Simulation summary

MACE-MPA-0 (machine-learned potential) gives Sn2O [P-3m1] a V/N of 20.3 Å3/atom.
SevenNet-0 (machine-learned potential) gives V$_2$CaPbO$_6$ [P4/mmm] an elastic stiffness constant C$_{44}$ of 63.55 GPa.
DFT (PBEsol) predicts that wurtzite gallium monophosphide [P6$_3$mc] has a V/N of 20.1 Å3/atom. Experiment gives GaP (F-43m) a volume of 20.24 Å³/atom (diffraction).
DFT (PBEsol) gives fluorite-type cobalt disilicide a lowest q = 0 optical phonon frequency ν$_{opt}$ (minus sign if imaginary) of 341.3 cm-1.
DFT (PBEsol) gives Ni$_2$Pd [P-3m1] (remark: without LO-TO splitting) an ω$_{max}$(Γ) of 274 cm-1.
PET-MAD-S 1.6 (machine-learned potential) gives Nb$_3$Hf$_2$CN$_4$ [Cm] (+3% shear deformation between [001] and [010]) a strain-induced change in total energy of 5.968 meV/atom and a shearing stress of 5.543 GPa.
PET-OMat-S (machine-learned potential) gives NbHf$_3$Si$_8$ [C222] a lowest q = 0 optical phonon frequency ν$_{opt}$ (minus sign if imaginary) of 115.2 cm-1.
r2SCAN meta-GGA predicts that Sc$_2$Zn$_2$CdO$_6$ [R3m] (remark: doubtful: it includes the strain energy of another functional's geometry) has an E$_f$ of -2.49 eV per atom.